Simulation summary

spinel MgAl2S4 by r2SCAN+rVV10 → calculated band gap 3.0 eV [expt.: MgAl2S4 (Pnma): band gap = 4.33 eV (single crystal, 13 K, optical absorption)]
K14TlY10Sc5S30 (C2/m) by hybrid DFT (HSE06) → calculated band gap 3.1 eV
Cu6ThO8 (Fm-3m) by r2SCAN+U → volume 14 Å³ per atom
ScCrTeO6 (P-31c) by r2SCAN+U → energy of formation -2.3 eV per atom